Calculated properties

- antimony telluride (Sb2Te3) [R-3c], uniaxial [1-100] strain of +2%: r²SCANh average volume per atom 36.7 Å³ per atom [lab value: unstrained Sb2Te3 (R-3m): volume = 31.24 Å³/atom (diffraction)]
- Cs2H2Te [C2/c], +2% biaxial strain in the (010) plane: DFT (LDA) (remark: doubtful) hole eff. mass (directional harmonic avg.) 1.883 m0
- CdAg2GeSe2Te2 [Fmm2]: SevenNet-0 (machine-learned potential) softest optical mode frequency at q = 0 (negative if unstable) 15.65 1/cm
- Cu4Y3Ge4 [Immm], uniaxial [001] strain of +1.5%: PET-OMat-S (machine-learned potential) elastic strain energy 2.139 meV per atom, applied uniaxial stress (σ > 0 for tension) 2.537 GPa
- CaH2Te2 [P-3m1]: rVV10 (remark: without LO-TO splitting) ω_max(Γ) 2005 1/cm
- CBrN [Pmmn]: SevenNet-l3i5+D3(BJ) (machine-learned potential) ΔHf 0.34 eV/atom [lab value: formation enthalpy = 32.5 kcal/mol, or 0.47 eV/atom (298 K, alkaline hydrolysis calorimetry)]
- Na2TlNbO4 [I-42m]: DFT (LDA) calculated bandgap energy 3.36 eV
- GaInPSb [P-4m2]: PET-MAD-S 1.6 (machine-learned potential) VRH shear modulus G 29.38 GPa, Young's modulus E in the Hill approximation 74.96 GPa, C11 98.81 GPa, C12 24.71 GPa, C13 42.40 GPa, C33 85.09 GPa
- AlKTe2 [Immm]: r²SCAN+D3(BJ) calculated direct band gap 2.148 eV
- Ga2TeS [P-6m2], P3m1 order with 0% unlike pairs: DFT (LDA) total energy minus that of the P-3m1 configuration in which 0% of pairs are unlike -0.167 meV per atom
- La4Ir3Ge [Pmm2]: MACE-MPA-0 (machine-learned potential) average volume per atom 24.8 Å³ per atom
- Pt2RhRu5 [P3m1], uniaxial [11-20] strain of +0.75%: DFT-r2SCAN average volume per atom 14.1 Å³ per atom